First-principles data

Crystal	Symmetry	System	Functional	Remark	Result	measured
strontium chromium oxide Sr3Cr2O8	C2	neutral Sr-site vacancy (8-fold site), supercell size: 26 atoms, reference: pure elements	r²SCAN	-	defect formation energy 5.99 eV	-
Hf2S3	C2/m	(010) surface, 15.9 Å film	r²SCAN	-	surface energy 0.77 J/m2	-
Ba2La4As3N2	I4/mmm	neutral La vacancy, 33-atom cell, from the pure elements	PET-OMAD-S (machine-learned potential)	-	defect formation energy 1.73 eV	-
Pt2Pd4B	Fddd	neutral Pt vacancy, 28-atom cell	HSE	-	density of states within about 0.4 eV of the Fermi level 0.558 states/eV per atom	-
zirconium palladium antimonide ZrPdSb	Pnma	neutral Pd-site vacancy, simulation box of 24 atoms	r²SCAN+SOC	-	density of states within about 0.4 eV of the Fermi level 0.479 states/eV per atom	-
(1 0 0)-oriented ordered In0.8Al0.2P0.8As0.2 surface	I-4m2	t_film = 4.1 Å	HSE03	-	ionization energy 5.54 eV	-
ScNbO4	C2/m	(100) surface, 12.3 Å film	r²SCAN	-	computed band gap 3.45 eV	bulk ScNbO4 (monoclinic wolframite-type, P2/c): band gap 4.8 eV (powder, UV-vis diffuse reflectance)
(11-20)-oriented intermetallic NiAgCu2 surface	R3m	t_film = 7.9 Å	r²SCAN	-	net moment 0.13 μB/atom	-
strontium tin oxide Sr6Sn2O	P21/c	neutral Sr-on-Sn antisite defect, supercell size: 36 atoms, reference: pure elements	GGA-PBEsol	doubtful	defect formation energy 4.02 eV	-
cadmium monoxide	Fm-3m	-	LDA	-	density of states within about 0.4 eV of the Fermi level 0.269 states/eV per atom	-
copper(I) tetrathiophosphate	Pmn21	Te substituting for Cu (site 1 of 2), 1 out of 12	r²SCAN	-	lattice constant a 7.362 Å; lattice constant b 6.315 Å; lattice constant c 6.167 Å; mean distance from the doped site to its 4 nearest neighbours 2.901 Å; change in volume per atom 4.683 %	-
(1 0 0)-oriented ordered In0.6Al0.4Sb surface	Imm2	t_film = 9.0 Å	TASK	-	computed smallest direct gap 1.504 eV	-
ordered In0.75Ga0.25Sb	Amm2	-	optPBE-vdW	-	computed band gap 0.00 eV	-
rubidium silver oxide RbAgO2	C2/c	(1 0 0) face, t_film = 13.1 Å	vdW-DF-C09	doubtful: it includes the strain energy of another functional's geometry	surface energy 0.59 J/m2	-
scandium nickel phosphide ScNiP	Pnma	-	PET-OMat-S (machine-learned potential)	-	energy of formation -1.20 eV/atom	-
zirconium titanium boride ZrTiB	Cm	-	r²SCAN	-	computed band gap 0.00 eV	-
ordered TaW0.5Mo0.5Se4	P1	-	LDA	-	density of states within about 0.4 eV of the Fermi level 0.522 states/eV per atom	-
yttrium platinum silicide Y2Pt6Si	R-3m	-	AM05	-	computed band gap 0.00 eV	-
hafnium titanium germanide HfTiGe	P31m	neutral Ge-site vacancy (next to 6 Hf and 3 Ti), supercell size: 27 atoms, reference: pure elements	SCAN+rVV10	doubtful: it includes the strain energy of another functional's geometry	defect formation energy 4.53 eV	-
TiPtS3Se	P3m1	-	HSE06+D3(BJ)	-	computed widest gap near the Fermi level 0.234 eV; computed gap between filled and empty levels 0.234 eV	-
Nb4VC5	C2/m	Si substituting for C (next to 4 Nb and 2 V), 1 in 15	MACE-MPA-0 (machine-learned potential)	-	substitution energy 1.38 eV	-
strontium lanthanum telluride Sr2LaTe3	P-3m1	(11-20) face, t_film = 9.2 Å	GGA-PBEsol	-	surface energy 0.69 J/m2	-
Sc2CoAl4Ge2	I4/mmm	-	r²SCAN	-	volume 16.8 Å³/atom	-
cobalt niobium germanide Co2NbGe2	I4/mmm	-	HISS+SOC	-	volume 13.3 Å³/atom	-